Calculations on YZr2N3 [I4/mmm] with r²SCAN (remark: without LO-TO splitting) yield a highest zone-center phonon of 499 cm⁻¹.
Calculations on ordered CuAlSe0.5S0.5Te [C2] with GGA-PBEsol (remark: without LO-TO splitting) yield a highest zone-center phonon of 380 cm⁻¹.
With r²SCAN, we obtain for Rb2YScS4 [P-3m1] a lattice constant a of 3.958 Å, a lattice constant c of 15.24 Å, a density of 3.477 g/cm³ and a mean distance to the nearest neighbour of 2.848 Å.
With rVV10, we obtain for Ruddlesden-Popper Ba2ZrO4 [I4/mmm] (ε_biax = -3% in the (001) plane) a volume of 16.7 Å³ per atom. Measurements on unstrained Ba2ZrO4 (I4/mmm) find a volume of 17.16 Å³/atom (diffraction).
Calculations on Fe2CoGe [F-43m] with HSE yield a density of states within about 0.2 eV of the Fermi level of 0.588 states/eV per atom, a spin polarisation near the Fermi level of -60.96 % and a largest spin moment on one atom of 3.085 μB.
Calculations on ZnTe [P63mc] (at 1 GPa) with GW (G0W0 from r2SCAN) yield a computed band gap of 2.53 eV. Experimentally, ZnTe (F-43m) at ambient pressure has a band gap of 2.26 eV (298 K).
With r²SCAN, we obtain for MgSc2Pd3 [P4/mmm] (under 10 GPa pressure) a change in volume of -7.273 %.
Calculations on TiMo5 [P4/mmm] with GGA-PBEsol yield a resistivity from phonons at 300 K (in the basal plane) of 5.453 μΩ cm, a resistivity from phonons at 300 K (along c) of 6.971 μΩ cm, an electron-phonon coupling constant λ of 0.244 and an electrons' mean free path at 300 K of 15.88 nm.
With r2SCAN+rVV10, we obtain for Ta2PtPd [Cmmm] a density of states within about 0.2 eV of the Fermi level of 0.607 states/eV per atom and a mean Fermi velocity of 5.674 10⁵ m/s.
With HISS, we obtain for MnCo2Ge [Fm-3m] (under 10 GPa pressure) a density of states within about 0.2 eV of the Fermi level of 0.487 states/eV per atom, a spin polarisation near the Fermi level of -42.43 % and a largest spin moment on one atom of 3.749 μB. When MnCo2Ge (Fm-3m) at ambient pressure is measured, the ordered moment is 3.25 μB (for Mn, XMCD).
Calculations on CuPt4 [I4/m] with TM yield a density of states within about 0.2 eV of the Fermi level of 1.242 states/eV per atom.
With AM05, we obtain for MnWV4 [I-4m2] (remark: doubtful: it includes the strain energy of another functional's geometry) an energy of mixing from WV2 and MnV2 in the Fd-3m structure of 45.44 meV/atom.
Calculations on L12 NbRu3 (under biaxial strain of -2.4% in the (111) plane, other dimensions fixed) with GGA-PBEsol (remark: without LO-TO splitting) yield a highest zone-center phonon of 245 cm⁻¹.
Calculations on CaBi2ZrO6 [R3] (at 1.5 GPa) with DFT-LDA yield a mean electronic relative permittivity of 5.627, a long-wavelength refractive index (mean over directions) of 2.372 and a birefringence (extraordinary less ordinary index) of -0.085.
With r²SCAN, we obtain for Ag5InF8 [I-4] a bulk modulus of 79 GPa.
Calculations on In5Al2P4As3 [R3m] (+2.4% biaxial strain in the (0001) plane) with HSE yield a strain normal to the (0001) plane of -1.263 %.